Computed values

AlSnTe$_2$ in P4/mmm was studied in DFT-PBEsol, where its volume equals 27.9 Å³ per atom.
Ba2SrTi3O9 in Cmmm was studied in rigid-ion Morse (force field), where its volume equals 12.6 Å³ per atom.
Ta$_3$W$_3$C$_5$ in Cm was studied in DFT-PBEsol, where its volume equals 11.3 Å³ per atom.
CuSbF$_4$ in Cmmm (at 8 GPa) was studied in PET-MAD-S 1.6 (machine-learned potential), where its volume equals 13.5 Å³ per atom.
SrCeCuO$_4$ in I4mm (at 5 GPa) was studied in SevenNet-0 (machine-learned potential), where its volume equals 12.7 Å³ per atom.
Within DFT (r2SCAN), BeGa$_2$P$_2$S in P-6m2 is found to have a volume of 19.1 Å³ per atom.
Within DFT-PBEsol, ordered Cd$_{0.5}$Zn$_{0.5}$PtF$_6$ in P-1 is found to have a volume of 12.7 Å³ per atom.
Within SCAN, A-type La$_2$O$_3$ is found to have a volume of 16.4 Å³ per atom. When La2O3 (Ia-3) is measured, the volume is 18.62 Å³/atom (diffraction).
CuSn3 in P4/mmm was studied in DFT-PBEsol, where its volume equals 22.2 Å³ per atom.
ordered Hf$_{0.25}$Zr$_{0.75}$Se$_2$ in Cmmm was studied in MACE-MPA-0 (machine-learned potential), where its volume equals 23.3 Å³ per atom.
Within rev-vdW-DF2, ordered Ga$_2$Se$_{0.5}$Te$_{2.5}$ in Cm is found to have a volume of 27.3 Å³ per atom.
ScAlO3 in R-3c was studied in r2SCAN+D3(BJ), where its volume equals 9.3 Å³ per atom. As measured, ScAlO3 (Pnma) has a volume of 9.30 Å³/atom (283 K, diffraction).
Within DFT-PBE, Au$_2$ZnIn in P-6m2 (at 0.5 GPa) is found to have a volume of 20.8 Å³ per atom.
ordered SrZr$_{0.5}$Ti$_{0.5}$O$_3$ in I4/m was studied in CHGNet 0.3.0 (machine-learned potential), where its volume equals 13.3 Å³ per atom.
Within DFT (r2SCAN), Mg$_2$GeO$_4$ in P-3m1 (+1.6% uniaxial strain along [11-20]) is found to have a volume of 11.0 Å³ per atom. Experimentally, unstrained Mg2GeO4 (Fd-3m) has a volume of 10.01 Å³/atom (diffraction).
ScKO$_2$ in P6$_3$/mmc (at 1.5 GPa) was studied in DFT-PBE, where its volume equals 15.7 Å³ per atom.